Calculated properties

Within HSE, PtNiO3(11-20) surface (space group No. 148) (slab thickness = 5.1 Å) (remark: not the ground state) is found to have a magnetization M of 0.4 μ_B/atom.
Within HISS, BiSn2Cu3(10-10) surface (space group No. 194) (slab thickness = 7.3 Å) is found to have a theoretical Eg of 0.0 eV.
Within HISS, a neutral missing Se atom (VSe) (site 3 of 3) in a sheet of GaIn3Se3S (simulation box of 32 atoms) is found to have a theoretical widest gap in the density of states around EF of 1.931 eV and a theoretical HOMO-LUMO gap of 1.931 eV.
Within HISS, a sheet of Mo5S6Se4 (space group Cm) (2 layers) is found to have an ionization potential of 6.0 eV.
A neutral missing Ge atom (VGe) in SnSi3C2Ge2 (space group No. 5) (32-atom simulation cell, with respect to the elemental phases) was studied in PET-OMat-S (machine-learned potential), where its energy of formation equals 2.0 eV.
Within r2SCAN-L, Rh substituting for Pt in TiPtSe3Te (space group P3m1) (1 in 4) is found to have a density of electronic states g(E) within roughly 0.4 eV on either side of the Fermi level of 0.518 states/eV per atom.
RuMnLaP2 (space group No. 119) was studied in PBEsol+DMFT, where its largest persistent d-electron local moment in the paramagnet equals 0.529 μB and its largest unscreened (instantaneous) d-shell local moment equals 1.999 μB.
Within HSE, a Ge dopant on an As site (Ge_As) in Mn2VAs (space group No. 225) (1 out of 8) is found to have an energy of substitution of 0.2 eV.
Within MACE-MPA-0 (machine-learned potential), Ru3Co2Ni2 (space group Cm) is found to have an average volume per atom of 12 Å³ per atom.
Ru3Zr3Ge2Si (space group No. 189) was studied in r²SCAN, where its theoretical density equals 8.520 g/cc, its mean NN distance equals 2.594 Å, its lattice parameter a equals 6.770 Å, its cell parameter along the c axis equals 3.684 Å and its average nearest-neighbor distance around Zr (CN = 11) equals 2.904 Å.
Fe10SnPb (space group C2/m) was studied in PBEsol+DMFT, where its theoretical Eg equals 0.0 eV.
Within SevenNet-l3i5 (machine-learned potential), yttrium tantalate (YTaO4) (space group No. 31) is found to have an average volume per atom of 13 Å³ per atom. In experiments on YTaO4 (P2/c), the volume is 12.25 Å³/atom (diffraction).
CaYS2 (space group P63/mmc) was studied in HSE, where its density of electronic states g(E) within roughly 0.2 eV on either side of the Fermi level equals 0.304 states/eV per atom.
MnNb8(100) surface (space group No. 139) (slab thickness = 4.8 Å) was studied in r²SCAN, where its density of electronic states g(E) within roughly 0.2 eV on either side of the Fermi level equals 1.128 states/eV per atom.
Ta2HfK3O9 (space group No. 164) was studied in SCAN+rVV10, where its density of electronic states g(E) within roughly 0.4 eV on either side of the Fermi level equals 0.392 states/eV per atom.
Cr substituting for Si in Mg2SiO4 (space group P-3m1) (1 in 6) was studied in HLE16, where its net μ_spin per cell equals 2.001 μB and its largest local spin magnetic moment μ_spin equals 2.327 μB.
Within HSE, Ge substituting for C (site 4 of 4) in TiSi6C7 (space group Imm2) (2.86% Ge) is found to have a lattice parameter a of 3.112 Å, a lattice parameter b of 22.25 Å, a cell parameter along the c axis of 4.382 Å, an average of the 4 shortest interatomic distances from the doping site of 2.318 Å and a ΔV_atom/V_atom of 1.715 %.
Within GGA-PBEsol, a neutral missing Fe atom (VFe) (site 2 of 2) in PtFe2 (space group No. 62) (simulation box of 24 atoms) is found to have a density of electronic states g(E) within roughly 0.4 eV on either side of the Fermi level of 1.041 states/eV per atom, a spin polarization ratio near the Fermi energy of -37.04 %, a net μ_spin per cell of 43.89 μB and a largest local spin magnetic moment μ_spin of 2.857 μB.
The (110) surface of Pt3CuAl2 (space group P4/mmm) (4.0 Å film) was studied in HSE12s+SOC, where its work function φ equals 4.8 eV.
ordered Sn0.6Si0.4 (space group No. 8) was studied in r²SCAN, where its density of electronic states g(E) within roughly 0.4 eV on either side of the Fermi level equals 0.123 states/eV per atom.
A Co dopant on a Pt site (CoPt) in In2PtMg6 (space group No. 157) (1 out of 6) was studied in MACE-MPA-0 (machine-learned potential), where its energy of substitution equals 2.5 eV.
Within HSE, a Cr dopant on a Cu site (CrCu) (site 1 of 2) in enargite-type copper thiophosphate (dopant: Cr, 16.7%) is found to have a theoretical widest gap in the density of states around EF of 1.514 eV, a theoretical HOMO-LUMO gap of 1.514 eV, a net μ_spin per cell of 5 μB and a largest local spin magnetic moment μ_spin of 4.007 μB.
AlAgCo(110) surface (space group No. 107) (slab thickness = 8.2 Å) was studied in r²SCAN, where its work function φ equals 4.7 eV.
Zn6Au3Ca2 (space group No. 189) was studied in vdW-DF3-opt1 (remark: doubtful), where its density of electronic states g(E) within roughly 0.4 eV on either side of the Fermi level equals 0.379 states/eV per atom.
Within HSE, ordered InP0.5Sb0.5 (space group No. 122) is found to have an effective mass of electrons of 0.05 m_e.
Within WC, a S dopant on a Se site (SSe) (next to 6 Ge) in Sn2Ge5Se2Te5 (space group No. 8) (1 out of 6) (remark: doubtful: it includes the strain energy of another functional's geometry) is found to have an energy of substitution of 0.0 eV.
A neutral missing Te atom (VTe) in CuSc6Te2 (space group No. 189) (simulation box of 27 atoms) was studied in r²SCAN, where its mean outward NN displacement Δr around the defect equals -0.005 Å and its maximum change in position of a host atom equals 0.064 Å.
A neutral Ag vacancy in PtAu4Ag (space group Cmc21) (36-atom cell, from the pure elements) was studied in GGA-PBEsol, where its energy of formation equals 1.0 eV.
InMg2NaSe4(100) surface (space group No. 121) (slab thickness = 12.5 Å) was studied in HSE, where its electron affinity χ equals 4.0 eV.
Within vdW-DF2, a neutral Zn vacancy (site 1 of 2) in MgCdZn6Se8 (space group P-4m2) (32-atom cell) (remark: doubtful: the moment doesn't fit the electron count, so bands are partly filled on this k-mesh) is found to have a net μ_spin per cell of 0.848 μB and a largest local spin magnetic moment μ_spin of 0.167 μB.
Within r²SCAN, the (11-20) surface of Co4Pd (space group R-3m) (8.9 Å film) is found to have a work function φ of 4.5 eV.
Within BEEF-vdW, a Mg dopant on a Zn site (MgZn) in Zn2Ca2Sr (space group No. 127) (1 out of 12) is found to have a density of electronic states g(E) within roughly 0.4 eV on either side of the Fermi level of 0.835 states/eV per atom.